With HSE06, we obtain for YCsTe2 (P3m1) a calculated Eg^dir of 2.61 eV.
Calculations on Hg3Cs2Ge2S8 (P-1) with HSE06 yield a calculated Eg^dir of 2.98 eV.
With HSE06, we obtain for Pb2CdO2Cl2 (C2/m) a calculated Eg^dir of 3.50 eV.
With HSE06, we obtain for GeS2 (P42/nmc) a calculated Eg^dir of 2.46 eV.
Calculations on Na2CdTe2 (Ibam) with HSE06 yield a calculated Eg^dir of 2.23 eV.
With HSE06, we obtain for AlZn2CuS4 (I-42m) a calculated Eg^dir of 3.02 eV, a mass per unit volume of 3.76 g cm⁻³ and a formation energy with respect to competing phases of 1 meV per atom.
Calculations on orthorhombic beta-AlLiO2 with HSE06 yield a calculated Eg^dir of 7.10 eV.
Measurements on CuI (F-43m) find a band gap of 3.1 eV (approximate value). With HSE06, we obtain for CuI (P3m1) a calculated Eg^dir of 2.41 eV.
Calculations on CsNbO3 (Amm2) with HSE06 yield a calculated Eg^dir of 5.65 eV.
Calculations on GaCuGe2P4 (I-4) with HSE06 yield a calculated Eg^dir of 1.63 eV.
With r²SCAN+rVV10, we obtain for SnKP (R-3m) a calculated Eg^dir of 1.14 eV.
With HSE06, we obtain for CrMgO4 (Cmcm) a calculated Eg^dir of 3.87 eV.
Calculations on CuSr2O2Cl2 (I4/mmm) with r2SCAN yield a calculated Eg^dir of 1.25 eV.
With HSE06, we obtain for Zr2NaN3 (Cm) a calculated Eg^dir of 2.26 eV.
With HSE06, we obtain for β-NaN3 a calculated Eg^dir of 5.78 eV.
In experiments on CdI2 (P63mc), the smallest direct gap is 3.8 eV (at an unstated temperature, by optical reflectivity, on a single crystal). Calculations on 2H-CdI2 (P-3m1) with r2SCAN yield a calculated Eg^dir of 3.11 eV.
With HSE06, we obtain for Cu2ZnGa2Se5 (C2) a calculated Eg^dir of 1.40 eV, a mass per unit volume of 5.39 g cm⁻³ and a formation energy with respect to competing phases of 14 meV per atom.
Calculations on Sn2Hg3Rb2F12 (C2/m) with HSE06 yield a calculated Eg^dir of 3.49 eV.
Experimentally, BP (F-43m) has a smallest direct gap of 4.25 eV (film, photo- and electroreflectance). Experimentally, BP (cubic, F-43m) has a density of 2.97 g/cm³ (theoretical density). Calculations on wurtzite BP (P63mc) with HSE06 yield a calculated Eg^dir of 3.62 eV, a mass per unit volume of 3.00 g cm⁻³ and a formation energy with respect to competing phases of 13 meV per atom.
Calculations on Cs3AgAuI5 (Cc) with HSE06 yield a calculated Eg^dir of 3.16 eV and a calculated band gap with SOC of 2.95 eV.
Calculations on InMgPO4 (R-3) with HSE06 yield a calculated Eg^dir of 3.76 eV.
With HSE06+D3, we obtain for MgGeTe2 (R-3m) a calculated Eg^dir of 1.74 eV, a mass per unit volume of 5.82 g cm⁻³ and a formation energy with respect to competing phases of 54 meV per atom.
Calculations on LiSn(NH2)3 (P21/c) with HSE06 yield a calculated Eg^dir of 3.78 eV.
In the lab, NbSbO4 (Pna21) shows a band gap of 3.1 eV (powder, diffuse reflectance). In the lab, NbSbO4 (Pna21) shows a band gap of 3.12 eV (powder). With HSE06, we obtain for NbSbO4 (Cc) a calculated Eg^dir of 3.62 eV and a calculated band gap with SOC of 3.55 eV.